{"formula": "BaIr2Ni", "sg": "R3m", "xc": "HISS", "theoretical band gap [eV]": 0.0}
{"formula": "AlO₃Y", "sg": "P2₁/m", "xc": "HSE06", "mean electron mass [m_e]": 0.45}
{"formula": "CdV2Te4", "sg": "C2/m", "xc": "r2SCAN", "density of states within about 0.2 eV of the Fermi level [states/eV per atom]": 0.164, "spin polarisation near the Fermi level [%]": 70.30, "largest spin moment on one atom [μB]": 2.209}
{"formula": "CLi₂O₃", "sg": "P6₃/mcm", "xc": "HSE06+BSE", "binding energy of the lowest direct exciton [eV]": 2.784, "refractive index at 589 nm with excitons": 1.723, "measured": "CLi2O3 (monoclinic, C2/c): refractive index = 1.43 (at 589 nm, lower of two listed values)"}
{"formula": "Br₂CdI₂Pb", "sg": "C2/m", "case": "strained +1.12% in shear between [010] and [001]", "xc": "r2SCAN+rVV10", "theoretical band gap [eV]": 2.9}
{"formula": "Ba₂CrO₄", "sg": "I4/mmm", "xc": "r2SCAN", "volume [Å³/atom]": 15, "measured": "Ba2CrO4 (Pna21): volume = 16.76 Å³/atom (diffraction)"}
{"formula": "MgO₃Si post-perovskite", "xc": "HSE06", "lowest optical phonon at the zone centre (negative if imaginary) [cm⁻¹]": 200.9}
{"formula": "InLa₃Mg₂", "sg": "Cmmm", "xc": "r2SCAN", "density of states within about 0.2 eV of the Fermi level [states/eV per atom]": 1.027, "Drude plasma energy (mean over directions) [eV]": 2.625, "resistivity times mean free path, ρλ (mean over directions) [10⁻¹⁶ Ω m²]": 22.81}
{"formula": "Br₃Cl₂IIn₂Mg₂", "sg": "Fmmm", "xc": "PBEsol", "shear modulus (Hill average) [GPa]": 16.75, "Young's modulus (Hill average) [GPa]": 42.61, "highest zone-centre vibration of the computed cell [cm⁻¹]": 342.6, "Poisson's ratio (Hill average)": 0.272, "longitudinal speed of sound in a polycrystal [km/s]": 3.559, "transverse speed of sound in a polycrystal [km/s]": 1.992}
{"formula": "AlAsGaN", "sg": "P3m1", "xc": "HSE06", "density of states within about 0.2 eV of the Fermi level [states/eV per atom]": 0.046}
{"formula": "Ta4Al3", "sg": "P6/mmm", "xc": "HSEsol", "density of states within about 0.2 eV of the Fermi level [states/eV per atom]": 0.578}
{"formula": "scheelite LuO₄V", "case": "+2.4% equibiaxial strain in (110), other strain components zero", "xc": "HSE06", "theoretical smallest direct gap [eV]": 4.095, "measured": "unstrained LuO4V (I41/amd): band gap = 3.79 eV (normal-incidence reflectance maximum)"}
{"formula": "B₈InTa₃", "sg": "P6/mmm", "xc": "BLYP", "density of states within about 0.4 eV of the Fermi level [states/eV per atom]": 0.285}
{"formula": "CuNiRu", "sg": "I4mm", "xc": "HSE06", "density of states within about 0.2 eV of the Fermi level [states/eV per atom]": 0.757, "mean Fermi velocity [10⁵ m/s]": 4.132}
{"formula": "SiZn₂", "sg": "Fm-3m", "xc": "HSE06", "volume [Å³/atom]": 17}
{"formula": "Hg₄Se₂SnTe₃", "sg": "R3m", "case": "in the SnPb₄Se₂Te₃ lattice", "xc": "PBEsol", "mean distance to the nearest neighbour [Å]": 2.830, "mean distance from the Hg site to its 6 nearest neighbours [Å]": 3.196}
{"formula": "orthorhombic tridymite (O₂Si)", "sg": "C222₁", "case": "-1% [001] uniaxial strain", "xc": "PBEsol", "energy relative to the unstrained cell [meV/atom]": 0.196, "uniaxial stress, positive in tension [GPa]": -0.422}
{"formula": "BrF₃PdTl₂", "sg": "Amm2", "xc": "r2SCAN0", "theoretical band gap [eV]": 3.8}
{"formula": "In₄Sc₄TiZr₃", "sg": "C2/m", "xc": "PET-OMat-S (machine-learned potential)", "energy of formation [eV/atom]": -0.3}
{"formula": "CdOSrTe", "sg": "P6₃mc", "xc": "vdW-DF2", "remark": "without LO-TO splitting", "top optical phonon [cm-1]": 452}
{"formula": "SrCaMgP2", "sg": "Cmc21", "xc": "PET-MAD-S 1.6 (machine-learned potential)", "remark": "without LO-TO splitting", "top optical phonon [cm-1]": 349}
{"formula": "MgZnIn", "sg": "P-62m", "xc": "PET-OMAD-S (machine-learned potential)", "volume [Å³/atom]": 20}
{"formula": "AgBaSSe₂Y", "sg": "Cmcm", "xc": "DD-RSH-CAM", "theoretical smallest direct gap [eV]": 3.088}
{"formula": "Ni₄PdSc", "sg": "F-43m", "case": "-3% [110] uniaxial strain", "xc": "SevenNet-0 (machine-learned potential)", "energy relative to the unstrained cell [meV/atom]": 5.316, "uniaxial stress, positive in tension [GPa]": -4.487}